DFT results

With LDA, we obtain for NiCoMo2 (I4/mmm) a net magnetic moment μ of 0.0 μB per atom.
Calculations on GaMnSm (P4/nmm) with MVS yield a net magnetic moment μ of 3.2 μB per atom.
With HSE06, we obtain for AuAgTi2 (P2/m) (2:2 superlattice) a net magnetic moment μ of 0.7 μB per atom.
Calculations on Cu3Co (I4/mmm) with v2-sregTM yield a net magnetic moment μ of 0.4 μB per atom.
With LDA, we obtain for AgRuRh2Co2 (Pmm2) (1 + 1 superlattice) a net magnetic moment μ of 0.6 μB per atom.
Calculations on CuPd2Fe (P4/mmm) with PBEsol yield a net magnetic moment μ of 0.9 μB per atom.
With MGGAC, we obtain for Ag2Zn2FeHf (P-4m2) (2:2 superlattice) a net magnetic moment μ of 0.3 μB per atom.
Calculations on B1 manganous oxide with PBEsol (remark: not the ground state) yield a net magnetic moment μ of 2.3 μB per atom.
With WC, we obtain for Cu2Co8NbTa (P-4m2) (1:1 superlattice) a net magnetic moment μ of 0.4 μB per atom.
Calculations on Co2FeAl (Fm-3m) with HSE06 yield a net magnetic moment μ of 1.2 μB per atom. Measurements on Co2FeAl (Fm-3m) find a saturation moment per atom of 1.317 μB.
Calculations on MgCaEuPAs (Cmc2_1) with r2SCAN yield a net magnetic moment μ of 1.4 μB per atom.
With TM, we obtain for CrTi5 (P-62m) a net magnetic moment μ of 0.4 μB per atom.